Simulation summary

With PET-OMAD-S (machine-learned potential), we obtain for BeCu2GeS4 (I-42m) a volume of 16.8 Å³/atom.

With GGA-PBEsol, we obtain for Cu2InAlSe3S (P1) a formation enthalpy of -0.54 eV per atom.

With r²SCAN, we obtain for 2H-YCuO2 (P63/mmc) a median optical transition energy of 6.786 eV.

Calculations on IrAgZn4Si2 (P-6m2) with LDA yield a volume of 14.7 Å³/atom.

Calculations on InGeI2Br (Cm) with r²SCAN yield a conduction-band effective mass of 0.44 m_0.

With HSE, we obtain for CoIrGe2 (Pmn21) (-2% uniaxial strain along [010]) (remark: doubtful: it relaxed to a cell whose proportions differ from the given one's by over 8%) an electronic density of states near the Fermi level (within about 0.2 eV) of 0.274 states/eV per atom, an E_strain of 4.228 meV per atom and a uniaxial tensile stress (negative in compression) of -4.622 GPa.

With GGA-PBEsol, we obtain for RuPt2Au (P4/mmm) a B0 of 257 GPa.

With GGA-PBEsol, we obtain for MgLa2HfO6 (R-3) a min. optical phonon freq. at Γ (imag. as negative) of -59.50 1/cm, an average electronic part of the relative permittivity of 4.791, a zero-frequency electronic refractive index (directional average) of 2.189 and an extraordinary minus ordinary refractive index of -0.107.

Calculations on Sn7Ge6Pb3 (Pm) with LDA yield an electronic density of states near the Fermi level (within about 0.4 eV) of 0.086 states/eV per atom.

Calculations on SrCdSn (P63mc) with r²SCAN yield a ρ of 6.028 g/cm³, a nearest-neighbor distance averaged over all atoms of 3.077 Å, a lattice constant a of 4.969 Å, a cell parameter along the c axis of 8.212 Å and an average nearest-neighbor distance at the 10-coordinate Cd site of 3.351 Å.

With MN12-SX, we obtain for antifluorite dipotassium telluride a calculated band gap of 2.21 eV.

Calculations on TiFeNiAl (F-43m) with r²SCAN (remark: without LO-TO splitting) yield a highest Γ-point phonon frequency of 342 1/cm.

With PET-OMat-S (machine-learned potential), we obtain for V8Rh (I4/mmm) a volume of 13.4 Å³/atom.

Calculations on Al3GaS4Se2 (Cm) (on the lattice of Al3InS4Se2) with GGA-PBEsol yield a calculated smallest valence-to-conduction band gap at the same k-point of 2.168 eV.

With LDA, we obtain for HfPtS4 (P-3m1) (+1% biaxial strain in the (0001) plane) an E_strain of 2.431 meV per atom and a mean biaxial stress (tension positive) of 2.008 GPa.

With MACE-MPA-0 (machine-learned potential), we obtain for V4Ni (C2/m) a Hill shear modulus of 61.47 GPa, a Hill-averaged Young's modulus of 166.0 GPa, a VRH Poisson's ratio of 0.350, an aggregate compressional wave velocity VP of 6.267 km/s, a transverse sound velocity vt of the polycrystalline aggregate of 3.009 km/s and a θD from the mean sound velocity of 430.2 K.

With GGA-PBEsol, we obtain for ZnAlAsO (Pca21) a volume of 16.3 Å³/atom.

Calculations on LiHgBr3 (C2/m) with mTASK yield a conduction-band effective mass of 0.70 m_0.

With PBEsol+SOC, we obtain for chalcopyrite AgGaS2 (I-42d) a volume of 20.9 Å³/atom. Experimentally, AgGaS2 (I-42d) has a volume of 21.15 Å³/atom (diffraction).

Calculations on TaRu2Ti (Fm-3m) with PET-OMAD-S (machine-learned potential) (remark: without LO-TO splitting) yield a highest Γ-point phonon frequency of 236 1/cm.

With HSE, we obtain for ScPt2Zn (P4/mmm) (remark: without LO-TO splitting) a highest Γ-point phonon frequency of 297 1/cm.

With SCAN, we obtain for ZrZnAl2 (P4/mmm) a formation enthalpy of -0.54 eV per atom.

Calculations on Ge2BO3Br (P321) with PET-OMAD-S (machine-learned potential) yield a B0 of 43 GPa.

Calculations on ScInY2N4 (Cm) with GGA-PBEsol yield a formation enthalpy of -1.39 eV per atom.